Computed values

- orthorhombic strontium chloride(010) surface (Pnnm), t_film = 6.6 Å: DFT-PBEsol mean distance to the nearest neighbour 2.797 Å, distance between the film's outermost nuclei 5.690 Å, shortest distance between two atoms 2.788 Å
- Y2ScAlO6 (P-6m2), (11-20) surface, 5.3 Å film: DFT-r2SCAN electron affinity 1.59 eV
- GaAlO3 (R32): HSE06@PBE calculated band gap 5.85 eV [measured: GaAlO3 (alloy, R-3c): band gap = 6.45 eV (film, XPS energy-loss onset)]
- CrPtTe2 (P-3m1), (11-20) surface, 6.2 Å film: DFT (LDA) work function 4.81 eV
- tetragonal Mn2GaAlSn2 (P4mm), neutral tin-on-gallium antisite, vs. pure elements, 24 atoms/cell: DFT-PBEsol formation energy 0.80 eV
- hexagonal boron nitride (P-6m2), isolated sheet, 4-layer: DFT (LDA) (remark: doubtful) ionization potential 6.14 eV
- hexagonal SnReS4 (P-6m2), neutral vacancy on the sulfur sublattice (next to 3 Sn), 24 atoms per supercell: PBE+D3(BJ) mean outward shift of the defect site's first shell of neighbours -0.058 Å, largest shift of a host atom 0.163 Å
- monoclinic Zn6S2Se3Te (Pm), neutral vacancy on the sulfur sublattice (site 2 of 2), 24 atoms per supercell: PBE0@PBE calculated widest gap near the Fermi level 2.518 eV, calculated gap between filled and empty levels 2.518 eV
- ScIn3Te4, (100) film, about 8 Å thick, with S for the outermost Te: DFT (LDA) ionization potential 5.88 eV
- trigonal ordered CdSe0.5Te0.5 (P3m1): DFT-PBEsol volume 31.1 Å³/atom
- monoclinic SnPtS4 (C2/m): DFT (LDA) electron effective mass 0.92 m_e
- rhombohedral MoSn2S6 (R-3): rev-vdW-DF2 volume 21.6 Å³/atom
- tetragonal ThCu2Si2(100) surface (I4/mmm), t_film = 4.1 Å: r²SCAN+D3(BJ)-ATM work function 3.99 eV
- monoclinic aluminum niobate: DFT-PBE calculated band gap 3.47 eV
- Janus PtSSe (P3m1), sheet, 2 layers: PBE+D3(BJ) (remark: doubtful) ionization potential 4.62 eV
- TiWNi2 (P4/mmm): DFT-PBE density of states within about 0.2 eV of the Fermi level 0.920 states/eV per atom, mean Fermi velocity 2.951 10⁵ m/s, largest spin moment on one atom 0.000 μB, spin polarisation near the Fermi level 0.90 %